Simulation summary

[BEEF-vdW, on RPBE's structures] Lu₃Ag₄Sn₄ (space group Immm, No. 71), (121) surface: BEEF-vdW oxygen adsorption energy E_ads = -1.74 eV, ΔE_OOH* (BEEF-vdW) = 1.80 eV, BEEF-vdW adsorption energy of O relative to that of OOH = -3.54 eV
[r2SCAN+rVV10] ScSbO4 (space group Cmmm): D_calc = 5.42 g/cm³, energy above the convex hull of competing phases = -78 meV/atom, atomization energy per atom = 5.69 eV/atom
[r2SCAN+rVV10] CsSnSbTe₃ (space group P2₁/m, No. 11): D_calc = 5.26 g/cm³, energy above the convex hull of competing phases = 6 meV/atom, atomization energy per atom = 2.95 eV/atom
[r2SCAN] rhombohedral samarium oxide fluoride: shear modulus of elasticity = 66 GPa, Young's modulus (Y) = 172 GPa
[r2SCAN] Zn₂Mo₃O₈ (space group P6₃mc, No. 186): volume per atom = 11.0 Å³/atom; vs measured: volume 11.00 Å³/atom (18 K, diffraction)
[r2SCAN] CrGa₂ (space group P4/mmm, No. 123): formation enthalpy = -0.08 eV/atom
[r2SCAN] ZnMoN2 (space group P63mc), (0001) surface: surface energy = 2.19 J m⁻²
[r2SCAN+rVV10] Hg₇Cd₈OsTe₈S₈ (space group P1, No. 1): magnetization M = 0.00 μ_B/atom
[r2SCAN] WC-type ZrSe: degree of elongation of the equilibrium particle shape = 1, ECS flatness = 1.004, weighted surface energy of the Wulff shape = 1.46 J m⁻², 5 nm particle formation energy = -1.324 eV/atom, sphericity of the Wulff shape = 0.96
[r2SCAN] ZnBeGe2N4 (space group I-4): formation enthalpy = -0.50 eV/atom
[r2SCAN] ScMoGe (space group Pnma, No. 62): shear modulus of elasticity = 85 GPa, Young's modulus (Y) = 213 GPa
[r2SCAN+U+rVV10] Ti₂VO₅ (space group C2/c, No. 15): formation enthalpy = -3.05 eV/atom
[r2SCAN+rVV10] ScGeSe₃ (space group R3̄, No. 148): D_calc = 4.74 g/cm³, energy above the convex hull of competing phases = 12 meV/atom, atomization energy per atom = 4.39 eV/atom
[r2SCAN] Ag₂MgGeS₄ (space group I4̄, No. 82): formation enthalpy = -0.65 eV/atom
[HSE06+D3] ordered Hg₀.₇₅Cd₀.₂₅Se (space group Pmn2₁, No. 31): magnetization M = 0.00 μ_B/atom
[r2SCAN] SrLa₂Cu₆ (space group P6/mmm, No. 191): bulk elastic modulus = 64 GPa
[r2SCAN+rVV10] SrAl4O7 (space group C2/c), (100) surface (remark: perhaps lowered by a distortion): surface energy = 1.36 J m⁻²
[r2SCAN+rVV10] moganite (silicon(IV) oxide) (space group C2/c, No. 15): formation enthalpy = -3.05 eV/atom; vs measured: SiO2 (phase not stated): formation enthalpy -217.7 kcal/mol (298 K, crystalline)
[r2SCAN] SrCu₂O₂ (space group I4₁/amd, No. 141), (100) surface: ionization potential = 3.80 eV
[r2SCAN] Pt₇Sb (space group Fm3̄m, No. 225): volume per atom = 15.9 Å³/atom
[r2SCAN] Th₃ScN (space group Pm3̄m, No. 221), (100) surface: surface energy = 1.17 J m⁻²
[HSE06] Mg₄Al₆O₁₂Te (space group I4̄3m, No. 217): calculated minimum vertical gap between the valence and conduction bands = 4.53 eV
[r2SCAN] Zr4BN3 (space group C2/m): magnetization M = 0.00 μ_B/atom
[r2SCAN+rVV10] chalcopyrite MgSnSb₂, without spin polarization: volume per atom = 34.3 Å³/atom